First-principles data

Crystal	Space group	Case	measured	Theory	Remark	Result
trigonal Te	P3121	+1% biaxial strain in the (0001) plane	unstrained Te (P3221): highest zone-centre phonon 141 cm⁻¹ (Raman at room temperature)	PET-MAD-S 1.6+D3(BJ) (machine-learned potential)	without LO-TO splitting	highest phonon wavenumber at q = 0 (without LO–TO splitting) 137 cm⁻¹
Mg2AsI	R3m	-	-	GW (G0W0@PBEsol)	-	calculated minimum direct energy gap 1.673 eV
NaLaFeTaO6	F-43m	at 6 GPa	-	DFT (PBEsol)	doubtful	a-axis lattice constant 7.621 Å; D_calc 7.424 g/cc; ⟨dNN⟩ 2.037 Å; shortest Na–X distance (X in the first shell) 2.695 Å; maximum first-shell Na–neighbour separation r_max 2.695 Å; relative volume change -8.148 %
wurtzite CdO	P63mc	-	CdO (rocksalt, Fm-3m): highest zone-centre phonon 262 cm⁻¹ (infrared measurements)	DFT (PBEsol)	without LO-TO splitting	highest phonon wavenumber at q = 0 (without LO–TO splitting) 436 cm⁻¹
PbSi3	P-4m2	on the lattice of SnSi3	-	r2SCAN meta-GGA	-	electronic DOS in a window of about ±0.2 eV centered on the Fermi energy 0.038 states/eV per atom
AlIn3Sc2N6	Pm	uniaxially strained by +1% along [100]	-	HSE06 hybrid DFT	-	calculated minimum direct energy gap 2.840 eV
ordered Hf0.75Ti0.25O2	P2/m	under an applied pressure of 6 GPa	-	WC	-	calculated minimum direct energy gap 2.491 eV
CdHgS2	P3m1	+2% uniaxial strain along [0001]	-	DFT (PBEsol)	-	mean ε_trans -0.634 %